DFT results

At the PET-MAD-S 1.6 (machine-learned potential) level, rhombohedral In3AlAs3Bi (space group R3m) shows a volume per atom of 29 Å^3/atom.

At the r2SCAN level, Cr2Mn3Al (space group P4/mmm) (+3% biaxial strain in the (001) plane) shows a volume per atom of 12 Å^3/atom.

According to r2SCAN, monoclinic ZrTiZnN (space group P2/m) has a volume per atom of 15 Å^3/atom.

At the PBEsol level, rhombohedral Al4BAs3Sb2 (space group R3m) shows a volume per atom of 23 Å^3/atom.

According to PBEsol, orthorhombic Pt5Zn (space group Cmmm) has a volume per atom of 15 Å^3/atom.

At the LDA level, orthorhombic NaSnBr3 (space group Cmc21) shows a volume per atom of 29 Å^3/atom.

At the PBEsol level, rhombohedral CaSc2ZrO6 (space group R3) shows a volume per atom of 12 Å^3/atom.

According to MS-PBEl, cubic antiperovskite Ca3AuN (-1.2% [001] uniaxial strain) has a volume per atom of 23 Å^3/atom. Measurements on unstrained Ca3AuN (Pm-3m) find a volume of 22.42 Å³/atom (diffraction).

According to r2SCAN-L, hexagonal TiAs (space group P63/mmc) (external pressure of 5 GPa) has a volume per atom of 17 Å^3/atom.

According to HISS, delta′-NbN has a volume per atom of 10 Å^3/atom. Experiment gives it a volume of 10.55 Å³/atom (diffraction).

At the r2SCAN+SOC level, cubic BaSrMgMoO6 (space group F-43m) (external pressure of 5 GPa) shows a volume per atom of 12 Å^3/atom.

According to MACE-MPA-0 (machine-learned potential), CsTlTaSI5 (space group Imm2) (remark: doubtful: it relaxed to a cell whose proportions differ from the given one's by over 8%) has a volume per atom of 48 Å^3/atom.